Computed values

trigonal ZnCdSSe (P3m1), using the HgZnSSe cell parameters / DFT (PBEsol) (remark: without LO-TO splitting) / top optical phonon 271 cm-1
L12 SnPd3 (Pm-3m), +1% axial strain along [111] at fixed cross-section / DFT (PBE) (remark: without LO-TO splitting) / top optical phonon 183 cm-1
tetragonal NbTaRb2O6 (P4/mmm), using the K2TaNbO6 cell parameters / DFT (PBEsol) (remark: without LO-TO splitting) / top optical phonon 808 cm-1
YScAlN3 (P3m1) / optB88-vdW (remark: without LO-TO splitting) / top optical phonon 662 cm-1
hexagonal MgKBO3 (P63/mmc) / MACE-MPA-0 (machine-learned potential) (remark: without LO-TO splitting) / top optical phonon 1112 cm-1
ZnCdCl4, ultrathin sheet / DFT (PBE) (remark: without LO-TO splitting) / top optical phonon 246 cm-1
fergusonite TaLuO4 (C2/c) / DFT (PBEsol) (remark: without LO-TO splitting) / top optical phonon 808 cm-1
PtPdSi (F-43m), on the lattice of PtNiSi / DFT (r2SCAN) (remark: without LO-TO splitting) / top optical phonon 403 cm-1
monoclinic Ge8S3Se2Te3 (C2/m) / SevenNet-l3i5 (machine-learned potential) (remark: without LO-TO splitting) / top optical phonon 214 cm-1
ZrO2 (P42/nmc), -3.6% biaxial strain in the (001) plane / CHGNet 0.3.0 (machine-learned potential) (remark: without LO-TO splitting) / top optical phonon 650 cm-1; vs observed: unstrained ZrO2 (tetragonal, P42/nmc): highest zone-centre phonon 648 cm⁻¹ (powder, Raman spectroscopy)
SiGe (F-43m), on the lattice of SiSn / AM05 (remark: without LO-TO splitting) / top optical phonon 306 cm-1; vs observed: Si0.5Ge0.5 (diamond-type random alloy, Fd-3m): highest zone-centre phonon 490 cm⁻¹ (film, 300 K, Raman scattering)
trigonal SnHfS2Se2 (P3m1), (0001) in-plane biaxial strain of -1.5% / PBE+D3(BJ) (remark: without LO-TO splitting) / top optical phonon 337 cm-1